Q: What does DFT-HSE06 give for Na3HgF6 (space group R3) (at 12 GPa) (remark: doubtful: a missing or small moment may come from starting with too little spin, or none)?
A: The calculated bandgap is 0.00 eV.

Q: What does DFT-HSE06 give for W3VSi2C6 (space group P3m1) (at 2.5 GPa)?
A: The calculated bandgap is 0.00 eV.

Q: What does DFT-HSE06 give for WTaSi2 (space group P-6m2)?
A: The calculated bandgap is 0.00 eV.

Q: What does DFT-HSE06 give for kesterite-type Cu2MnSnS4 (same cell size and shape as Cu2MgSnS4) (remark: doubtful)?
A: The calculated bandgap is 0.93 eV.
Experiment gives unstrained Cu2MnSnS4 (stannite, I-42m) a band gap of 1.59 eV (direct).

Task: estimate the HISS result for FeSbO4 (space group Cmmm, #65).
Answer: calculated bandgap 3.53 eV

Q: What does GW (G0W0@r2SCAN) give for rock-salt CdS (space group Fm-3m, #225)?
A: The calculated bandgap is 1.23 eV.
Experimentally, CdS (P63mc) has a band gap of 2.42 eV.

Q: What does M11 give for Mg3ZnSe4 (space group P-43m)?
A: The calculated bandgap is 7.60 eV.

Task: estimate the DFT-HSE06 result for AuAs (space group P2_1/m, #11).
Answer: calculated bandgap 0.00 eV